Computed values

compound  space group  system  method  remark  result  lab value
Sn in Al32Ga14B2N48  -  -  HSE (32% exact exchange)  -  energy relative to the unstrained binaries 81 meV per cation  -
smithsonite (ZnCO3)  R-3c  -  r2SCAN+rVV10  -  energy gain upon hole self-trapping 0.33 eV; self-trapped hole level depth 1.08 eV  -
hexagonal La<sub>5</sub>Sb<sub>3</sub>Br  P6<sub>3</sub>/mcm  -  r2SCAN+rVV10  -  volume 30 Å³/atom  -
Ba2Ni2CuN2  Cmce  (010) surface  r²SCAN  -  E<sub>vac</sub> − E<sub>F</sub> 2.2 eV  -
cubic strontium manganese trioxide (SrMnO<sub>3</sub>)  Pm-3m  -  r²SCAN  -  formation enthalpy -2.6 eV atom⁻¹  -
tetragonal Pt<sub>2</sub>O<sub>3</sub>F<sub>2</sub>  I4<sub>1</sub>  nonmagnetic calculation  r²SCAN  -  computed energy band gap 1.9 eV  -
KSi2H  P3m1  -  r2SCAN+rVV10  -  D<sub>calc</sub> 2.03 g cm⁻³; energy relative to competing phases 11 meV per atom; crystal binding energy relative to isolated atoms 3.37 eV atom⁻¹  -
tetragonal Au<sub>2</sub>CaSi<sub>2</sub>  I4/mmm  -  r²SCAN  -  volume 19 Å³/atom  volume = 18.70 Å³/atom (diffraction)
cubic dicopper telluride (Cu<sub>2</sub>Te)  Fm-3m  -  HSE06+D3  -  computed smallest valence-to-conduction band separation at the same k-point 0.99 eV; D<sub>calc</sub> 7.69 g cm⁻³  Cu2Te (hexagonal, P6/mmm): density = 7.27 g/cm³
BaSrGe2  Pmmn  (001) surface  GGA-PBE  -  E<sub>vac</sub> − E<sub>F</sub> 1.8 eV  -
monoclinic HgSrK<sub>2</sub>F<sub>6</sub>  P2<sub>1</sub>/c  -  r²SCAN  -  volume 18 Å³/atom  -
hexagonal CuBaP (10-11)  P6<sub>3</sub>/mmc  -  r²SCAN  -  surface energy σ 0.8 J/m²  -
Li paired with O in Al<sub>6</sub>Ga<sub>30</sub>N<sub>36</sub>  -  -  VASP (PBE+U)  -  E<sub>t</sub> − E<sub>v</sub> 1.057 eV; DLTS peak temperature T<sub>m</sub> 447 K; luminescence energy E<sub>lum</sub> 1.96 eV; radiative electron capture rate constant 0.156 10⁻¹³ cm³/s  -
BN  P-6m2  -  r²SCAN  -  r2SCAN high-frequency relative permittivity 3.85  BN (F-43m): electronic permittivity = 4.46
Li-doped CuBr (10^15 cm⁻³) grown at 200 °C with an anion share of 0.8  -  -  VASP (PBEsol with hybrid band edges)  -  log₁₀(p/cm⁻³) 15.31; log10 of the compensating charge concentration in cm⁻³ 19.27; dopant supersaturation -0.654 eV  -
tetragonal Os<sub>4</sub>LaCsP<sub>4</sub>  P4/mmm  -  GGA-PBE  -  formation enthalpy -0.6 eV atom⁻¹  -
KAuS  Cmcm  -  r2SCAN+rVV10  -  D<sub>calc</sub> 5.65 g cm⁻³; energy relative to competing phases -22 meV per atom; crystal binding energy relative to isolated atoms 3.45 eV atom⁻¹  -
Si-face 3C-SiC(111) terminated with 2/3 ML CN and 1/3 ML CH<sub>3</sub> under −3% strain  -  -  Ours   (LDA)  counted from the hydrogen-terminated face  induced surface stress -4.60 N/m  -
Rh2CdGe  P4/mmm  (102) surface  r²SCAN  -  surface energy σ 1.3 J/m²  -
cubic ZnCu<sub>2</sub>Cl<sub>4</sub>  Fd-3m  -  r²SCAN  -  net magnetic moment μ 0.0 Bohr magnetons per atom  -
hexagonal NiCeGe  P6<sub>3</sub>/mmc  nonmagnetic calculation  r²SCAN  -  D<sub>calc</sub> 7.84 g cm⁻³; crystal binding energy relative to isolated atoms 4.92 eV atom⁻¹  -
monoclinic TmNdSiO<sub>5</sub>  P2<sub>1</sub>/c  -  r²SCAN  -  D<sub>calc</sub> 6.83 g cm⁻³; energy relative to competing phases 52 meV per atom  -
monoclinic BiBrCl<sub>6</sub>  C2  -  vdW-DF3-opt2  -  net magnetic moment μ 0.0 Bohr magnetons per atom  -
orthorhombic neodymium(III) phosphate (NdPO<sub>4</sub>)  C222  -  GGA-PBEsol  -  D<sub>calc</sub> 4.60 g cm⁻³  NdPO4 (monazite, P21/c): density = 5.43 g/cm³ (natural mineral, calculated from cell)